Simulation summary

Crystal	Symmetry	Case	Theory	Result	observed
hexagonal InGaO3	P63/mmc	-1% biaxial strain in the (0001) plane	GGA-PBEsol	lattice constant a 3.295 Å; lattice constant c 12.18 Å; density 6.743 g/cm³; mean distance to the nearest neighbour 1.987 Å; shortest distance from In to its first shell of neighbours 2.184 Å; longest distance from In to its first shell of neighbours 2.184 Å	unstrained InGaO3 (P63/mmc): a = 3.31, c = 12.039 Å (database record of J. Inorg. Nucl. Chem. 30)
CuNi3	I4/mmm	at 6 GPa	GGA-PBEsol	lattice constant a 3.466 Å; lattice constant c 6.897 Å; density 9.605 g/cm³; mean distance to the nearest neighbour 2.445 Å; mean distance from the Cu site to its 12 nearest neighbours 2.447 Å	-
ordered CuIn$_{0.5}$Ga$_{0.5}$O$_2$	#10	-	GGA-PBEsol	lattice constant a 5.467 Å; lattice constant b 3.136 Å; lattice constant c 6.024 Å; density 6.350 g/cm³; mean distance to the nearest neighbour 1.892 Å; β of the conventional cell 108.0 °	-
ZrMoCN	P-3m1	-3% biaxial strain in the (0001) plane	GGA-PBEsol	lattice constant a 2.933 Å; lattice constant c 11.72 Å; density 8.104 g/cm³; mean distance to the nearest neighbour 2.195 Å; shortest distance from Zr to its first shell of neighbours 2.300 Å; longest distance from Zr to its first shell of neighbours 2.346 Å	-
HfTi$_2$ intermetallic	#12	uniaxial strain ∥ [001]: +2.4%	GGA-PBE	lattice constant a 10.87 Å; lattice constant b 3.040 Å; lattice constant c 7.239 Å; density 7.858 g/cm³; mean distance to the nearest neighbour 2.911 Å; shortest distance from Hf to its first shell of neighbours 2.929 Å	-
Bi5SbSe9	-	sheet	GGA-PBEsol	lattice constant a 4.090 Å; lattice constant b 21.28 Å; mean distance to the nearest neighbour 2.860 Å; height between the outermost atoms 6.992 Å	-
WGeSi	I4mm	-3.6% uniaxial strain along [110]	GGA-PBE	lattice constant a 3.234 Å; lattice constant c 8.152 Å; density 11.09 g/cm³; mean distance to the nearest neighbour 2.600 Å; shortest distance from Ge to its first shell of neighbours 2.636 Å; longest distance from Ge to its first shell of neighbours 2.721 Å	-
LiZnPS4	I-4	at 1 GPa	GGA-PBE	lattice constant a 5.745 Å; lattice constant c 9.027 Å; density 2.581 g/cm³; mean distance to the nearest neighbour 2.154 Å; shortest distance from S to its first shell of neighbours 2.063 Å; longest distance from S to its first shell of neighbours 2.063 Å	LiZnPS4 (I-4) at ambient pressure: a = 5.738, c = 8.914 Å (diffraction)
Li4CuAsF3	P6/mmm	-	GGA-PBEsol	lattice constant a 5.166 Å; lattice constant c 4.921 Å; density 3.260 g/cm³; mean distance to the nearest neighbour 1.986 Å; shortest distance from Li to its first shell of neighbours 1.850 Å; longest distance from Li to its first shell of neighbours 1.850 Å	-
calcium titanium chromium oxide (Ca$_2$TiCrO$_6$)	#123	-	GGA-PBE	lattice constant a 3.829 Å; lattice constant c 7.690 Å; density 4.065 g/cm³; mean distance to the nearest neighbour 2.064 Å; shortest distance from Cr to its first shell of neighbours 1.894 Å; longest distance from Cr to its first shell of neighbours 1.915 Å	-
HfTi3O8	Immm	+0.75% biaxial strain in the (001) plane	GGA-PBEsol	lattice constant a 6.068 Å; lattice constant b 6.600 Å; lattice constant c 6.581 Å; density 5.671 g/cm³; mean distance to the nearest neighbour 1.965 Å; shortest distance from O to its first shell of neighbours 1.949 Å	-
TaMoS$_3$Se	#156	biaxial ε$_∥$ = -1%, (0001) plane	PBE+D3(BJ)	lattice constant a 3.224 Å; lattice constant c 12.23 Å; density 6.819 g/cm³; mean distance to the nearest neighbour 2.448 Å; shortest distance from Mo to its first shell of neighbours 2.415 Å; longest distance from Mo to its first shell of neighbours 2.416 Å	-
tantalum niobium oxide (TaNbO$_5$)	#6	uniaxial strain ∥ [001]: +1.5%	GGA-PBE	lattice constant a 3.860 Å; lattice constant b 3.878 Å; lattice constant c 6.943 Å; density 5.943 g/cm³; mean distance to the nearest neighbour 1.931 Å; shortest distance from Nb to its first shell of neighbours 1.877 Å	-
WVS₂Te₂	P3m1	ε_biax = +3% in the (0001) plane	PBE+D3(BJ)	lattice constant a 3.426 Å; lattice constant c 12.45 Å; density 7.268 g/cm³; mean distance to the nearest neighbour 2.511 Å; shortest distance from V to its first shell of neighbours 2.368 Å; longest distance from V to its first shell of neighbours 2.368 Å	-
AuSi$_2$N$_3$	#36	-	r²SCAN	lattice constant a 9.546 Å; lattice constant b 5.579 Å; lattice constant c 5.007 Å; density 7.352 g/cm³; mean distance to the nearest neighbour 1.812 Å; shortest distance from Si to its first shell of neighbours 1.745 Å	-
sodium copper chloride (Na$_2$CuCl$_3$)	#164	-	GGA-PBEsol	lattice constant a 3.814 Å; lattice constant c 9.269 Å; density 3.070 g/cm³; mean distance to the nearest neighbour 2.657 Å; shortest distance from Cu to its first shell of neighbours 2.554 Å; longest distance from Cu to its first shell of neighbours 2.554 Å	-